First-principles data

## SrH2 [Fm-3m]
MS2 results
formation energy: -0.65 eV per atom
expt.: SrH2 (orthorhombic, Pnma): formation enthalpy = -42.2 kcal/mol, or -0.61 eV/atom

## LiFeP [P4/nmm]
DFT (r2SCAN) results
density of states within about 0.4 eV of the Fermi level: 0.547 states/eV per atom

## Al3InN4 [Pm-3m], Y atom occupying an In lattice site, 1 in 4
PET-OMat-S (machine-learned potential) results
substitution energy: -2.91 eV

## VNbO4 [I-4m2]
DFT (PBE) results
lattice constant a: 3.885 Å
lattice constant c: 9.845 Å
density: 4.647 g/cm³
mean distance to the nearest neighbour: 1.987 Å
shortest distance between two atoms: 1.982 Å

## Na4MgTe2Cl2 [I4/mmm], (1 0 0) slab, 11.8 Å film
HSEsol results
electron affinity: 2.71 eV

## CaSnTe2 [P4/mmm]
DFT (PBE) results
shear modulus (Hill average): 22.36 GPa
Young's modulus (Hill average): 56.31 GPa
Poisson's ratio (Hill average): 0.259
longitudinal speed of sound in a polycrystal: 3.632 km/s
transverse speed of sound in a polycrystal: 2.071 km/s
elastic Debye temperature: 213.7 K

## Fe2CoAl [P4/mmm], (1 1 0) slab, 5.8 Å film
DFT (PBEsol) results
magnetic moment: 1.52 μB per atom

## SnGe2 [C2/m], (0 0 1) slab, 10.8 Å film, hydrogen-capped
DFT (PBEsol) results
electron affinity: 4.04 eV

## ZrNbCN [R3m], (11-20) slab, 8.0 Å film
DFT (r2SCAN) results
remark: doubtful: it includes the strain energy of another functional's geometry
surface energy: 2.97 J/m²

## Pb3Se2Te [Immm], (0 0 1) slab, 19.8 Å film
DFT (PBEsol) results
ionization energy: 4.43 eV

## MgGeN2 [R3m], (11-20) slab, 6.4 Å film
r2SCAN+D3(BJ) results
ionization energy: 5.23 eV

## Nb3W3C5 [Cm]
optB88-vdW results
density of states within about 0.4 eV of the Fermi level: 0.432 states/eV per atom

## MgCr2O4 [I41/amd], Bi atom occupying a Mg lattice site, 1 in 4
revTPSS results
remark: doubtful
net spin moment of the cell: 0.011 μB
largest spin moment on one atom: 2.881 μB

## hexagonal GaS, atomically thin sheet, 1 layer
HSE06@PBE results
ionization energy: 6.81 eV
expt.: GaS (P63/mmc): ionisation energy = 6.5 eV (ultraviolet photoemission in ultrahigh vacuum)

## SnSSe [P3m1], P substituting for S (site 2 of 3), 1 in 12
PBE+D3(BJ) results
net spin moment of the cell: 0.999 μB
largest spin moment on one atom: 0.201 μB

## C15 TiCo2 [Fd-3m]
DFT (PBEsol) results
density of states within about 0.4 eV of the Fermi level: 1.392 states/eV per atom